[VASP (PBEsol with hybrid band edges)] WSe2 with a MoSe2 content of 40% and niobium doping of 10^20.6 cm⁻³, for a growth temperature of 1100 °C and an anion share of 0.65 (remark: an upper limit): base-10 logarithm of the compensating charge per cubic centimeter = 12
[DFT-HSE06] tetragonal InMg2AgTe4 in I-42m, tetragonal: theoretical Eg = 2.01 eV
[r2SCAN+U] tetragonal MoLa2O6 in I-42m, tetragonal: net spin moment = 0.00 μB per atom
[r2SCAN+rVV10] ZrGeSb in I4/mmm, (001) surface: vacuum work function = 5.17 eV
[DFT-r2SCAN] LaTi3PbBi3 in Fmmm: atomic volume = 24.7 A^3/atom
[DFT-r2SCAN] trigonal Pd3H2 in P-3m1, trigonal: formation energy from the elements = -0.05 eV atom⁻¹
[DFT-r2SCAN] rhombohedral Ta4Pb3O13 in R3m, rhombohedral, Pt_{Ta} center: FWHM of the defect emission band at 300 K = 0.70 eV, Huang-Rhys factor of the defect = 16.1
[our DFT code (PBEsol)] GaN: the GaN(10−10) surface with 1 Mg and 1 O added, structure 279c98: energy referenced to the starting point = 0.54 eV
[r2SCAN+rVV10] cubic Au2ScY in Fm-3m, cubic: formation energy from the elements = -0.85 eV atom⁻¹
[DFT-r2SCAN] cubic HfSrS3 in Pm-3m, cubic, (110) slab: valence band maximum below the vacuum level = 5.91 eV
[DFT-r2SCAN] AcBeGe in I41md: theoretical Eg = 0.00 eV
[DFT-PBE] orthorhombic Th2CsTe6 in Amm2, orthorhombic, (001) slab, different surface termination: γ_surf = 0.34 J/m²
[r2SCAN+rVV10] monoclinic AlCuTl2S3 in Cm, monoclinic: formation energy from the elements = -0.68 eV atom⁻¹
[band alignment (HSE06, as a correction to r2SCAN+rVV10)] CaMgSn2O6 in R3, (11-20) surface, against: InP: HSE06 conduction band offset relative to InP = -0.16 eV, HSE06 VBO for holes coming from InP = 2.78 eV, minimum band offset relative to InP (HSE06) = -0.16 eV
[DFT-r2SCAN] B3 ZnO: net spin moment = 0.00 μB per atom; vs observed: ZnO (P63mc): saturation moment per atom 0.0045 μB (298 K, defect-induced magnetism, 480 nm thick film, maximum versus thickness; bulk is diamagnetic, SQUID magnetometry)
[r2SCAN+rVV10] rhombohedral Ru2Rh2Te3I2 in R3m, rhombohedral: formation energy from the elements = -0.18 eV atom⁻¹
[DFT-PBE] ScS2 in P-3m1, (10-11) surface: γ_surf = 0.14 J/m²
[DFT-r2SCAN] hexagonal ScNaO2 in P63/mmc, hexagonal: atomic volume = 11.7 A^3/atom; vs observed: ScNaO2 (R-3m): volume 11.77 Å³/atom (diffraction)
[DD-r2SCANH with spin-orbit coupling] monoclinic CdP2H6I2 in C2/m, monoclinic: bandgap difference (lowest direct − fundamental, DD-r2SCANH) = 0.01 eV
[DFT-HSE06] orthorhombic LaTeCl in Pmmn, orthorhombic: theoretical Eg = 2.62 eV
[PBE barriers and bonds in kinetic Monte Carlo] Rh(100) surface kept at 400 K and dosed with palladium at 0.02 ML/s: common logarithm of the number of islands per square centimeter = 12.44, exposed seed area fraction after 1 ML of deposition = 16.8 %
[DFT-r2SCAN] tetragonal PtNiGe in P4/nmm, tetragonal, (201) slab, ISPIN = 1: γ_surf = 1.22 J/m²
[DFT-r2SCAN] antiperovskite Mg3AsN: atomic volume = 14.9 A^3/atom
[our DFT code (PBE, 216 sites)] ClV⁺ center in 3C-SiC with one side Sn, one side Ge and one back Sn atom under (+0.1, +0.2, −1.5)% strain: zero-field splitting D = 981.4 MHz, rhombic zero-field splitting = 39.7 MHz, C-13 Fermi contact constant AFC at C1 = 96.7 MHz, anisotropic hyperfine constant b of ¹³C at C1 = 17.8 MHz
[RPBE] tetragonal Au4Mn in I4/m, tetragonal, (121) slab: adsorption energy of atomic oxygen at the GGA-RPBE level = 1.38 eV, RPBE-calculated adsorption energy E_ads for OH = 0.16 eV, ΔE(*O) − ΔE(*OH) (GGA-RPBE) = 1.22 eV
[DFT-r2SCAN] cubic Ru7Sc4Ge6 in Im-3m, cubic, (100) slab: γ_surf = 2.03 J/m²
[our DFT code (LDA)] ⅔ F + ⅓ H on diamond (111) at +2% strain: grafting energy = 0.619 eV per site, IP = 6.75 eV, vacuum level relative to the conduction band minimum = 2.76 eV
[DFT-r2SCAN] trigonal Al3NiCo2 in P-3m1, trigonal: max. atomic moment = 0.84 μ_B, magnetisation μ0M = 0.27 T, Fermi-level spin polarization magnitude = 38 %, energy by which FM order is favored over the best competing order = 22 meV per magnetic atom
[r2SCAN+rVV10] Hg2CdF6 in I4/mmm: ρ = 8.49 g/cm³, formation energy with respect to competing phases = 2 meV per atom, E_coh = 2.85 eV atom⁻¹
[our DFT code (PBEsol)] In2O3: In2O3 with 1 N and 2 H added, in charge state −1, structure fe9f9b: energy referenced to the starting point = -3.92 eV
[DFT-PBE] tetragonal Pt2Y2Gd3Sb in I-42m, tetragonal: ρ = 9.16 g/cm³, formation energy with respect to competing phases = 5 meV per atom, E_coh = 5.13 eV atom⁻¹, total DOS at the Fermi energy = 0.93 per eV per atom
[r2SCAN+rVV10] LiTlCl4 in P21/c, (21-3) surface: γ_surf = 0.25 J/m²